Calculated properties

| Crystal | Space group | Case | Method | Remark | Result | lab value |
|---|---|---|---|---|---|---|
| zinc-blende ZnSe | F-43m | - | PET-OMat-S (machine-learned potential) | - | cell volume per atom 23.6 Å3/atom | volume = 22.55 Å³/atom (diffraction) |
| vacancy-ordered double perovskite Cs₂SnCl₆ | - | - | DFT (LDA) | - | lowest optical phonon frequency at Γ (imaginary shown as negative) 63.36 cm-1 | - |
| HfSiC₂ | P6₃mc | - | DFT (LDA) | - | cell volume per atom 12.7 Å3/atom | - |
| C15 CaAl₂ | Fd-3m | - | DFT-r2SCAN | - | density of states within about 0.2 eV of the Fermi energy 0.430 states/eV per atom; energy per atom referenced to the P6/mmm structure -81.07 meV atom⁻¹ | - |
| GaAlS3 | R32 | - | MACE-MPA-0+D3(BJ) (machine-learned potential) | - | elastic constant C44 28.42 GPa; Hill-averaged Poisson ratio 0.337; vL (polycrystal) 6.396 km s⁻¹; polycrystalline transverse sound velocity 3.174 km s⁻¹; Debye temperature from elastic wave velocities 407.4 K | - |
| WMoC₂O₂ | Cm | uniaxially strained by +2% along [010] | DFT (LDA) | - | density of states within about 0.2 eV of the Fermi energy 0.332 states/eV per atom | - |
| CuAlTe2 | - | sheet, +6% uniaxial strain in its plane, at right angles to a shortest lattice vector, other dimensions held | PW91 | - | ionization energy 4.55 eV | - |
| Li₂TaNbO₆ | C2 | -1% (100) biaxial strain | DFT-PBEsol | doubtful | direction-averaged hole mass mh (harmonic mean) 1.405 m0 | - |
| CsPbBrCl₂ perovskite | P4/mmm | -3% (100) biaxial strain | DFT-PBEsol | - | theoretical VBM–CBM gap 1.24 eV | unstrained CsPbBrCl2 (alloy, Pnma): band gap = 2.88 eV |
| AgSbF₂Br₂ | Pmn2₁ | - | DFT (LDA) | doubtful: it includes the strain energy of another functional's geometry | E_f -1.38 eV atom⁻¹ | - |
| CdZnSn4O10 | Amm2 | -2% biaxial strain in the (010) plane | HSE06@PBE | - | theoretical VBM–CBM gap 2.40 eV | - |
| Zr5Nb | Pmmm | - | PET-MAD-S 1.6 (machine-learned potential) | - | cell volume per atom 22.6 Å3/atom | - |